compound & symmetry & functional & remark & result & observed \\
\hline
BaZnF4 & Cmc21 & BLYP & - & B$_{0}$ 54 GPa & - \\
monoclinic KSi$_{2}$P$_{3}$ & No. 15 & vdW-DF2 & - & ΔH$_{f}$ -0.40 eV atom⁻¹ & - \\
scheelite-type PWO & No. 88 & HSEsol & - & B$_{0}$ 78 GPa & bulk modulus 66 GPa (powder, equation of state fitted to measured pressure-volume data) \\
zinc aluminate spinel & No. 227 & B3LYP & of the electrons alone, at long wavelengths & RI 1.77; optical anisotropy Δn 0.000 & refractive index 1.78 (single crystal, at 589 nm, 298 K) \\
CuAl2-type diiron boride & - & r2SCANh & - & μ$_{spin}$(Fe) 2.66 μB & ordered moment 1.9 μB (tetragonal CuAl2-type, for Fe) \\
cubic La$_{2}$Zr$_{2}$O$_{7}$ (lanthanum zirconate) & No. 227 & r2SCAN0 & - & elastic stiffness constant C$_{33}$ 298 GPa; elastic stiffness constant C$_{44}$ 100 GPa; elastic stiffness constant C$_{66}$ 100 GPa & - \\
HgTe & F-43m & LDA & - & lattice parameter a 6.434 Å & a = 6.46 Å (sphalerite, 298 K) \\
ferberite (iron(II) tungstate) & No. 13 & revPBE+D3 & D3 may have made this false; in its own antiferromagnetic order & net spin moment 0.00 μB per atom & - \\
potassium tetrasilicate wadeite & - & vdW-DF3-opt2 & - & ΔH$_{f}$ -2.79 eV atom⁻¹ & K2Si4O9 (P-1): formation enthalpy -4310 kJ/mol (298 K, thermochemical tables) \\
corundum-type Ti2O3 & R-3c & r2SCAN+rVV10 & - & elastic stiffness constant C$_{33}$ 323 GPa; elastic stiffness constant C$_{44}$ 112 GPa; elastic stiffness constant C$_{66}$ 98.5 GPa & - \\
orthorhombic FeOCl (ferric oxychloride) & No. 59 & vdW-DF3-opt2 & - & elastic stiffness constant C$_{33}$ 35.2 GPa; elastic stiffness constant C$_{44}$ 13.1 GPa; elastic stiffness constant C$_{66}$ 46.9 GPa & - \\
EuPd2Si2 & I4/mmm & r2SCAN & the same as without the splitting, since it is a metal in r²SCAN & highest phonon frequency as q → 0 including the nonanalytic term 353 1/cm & - \\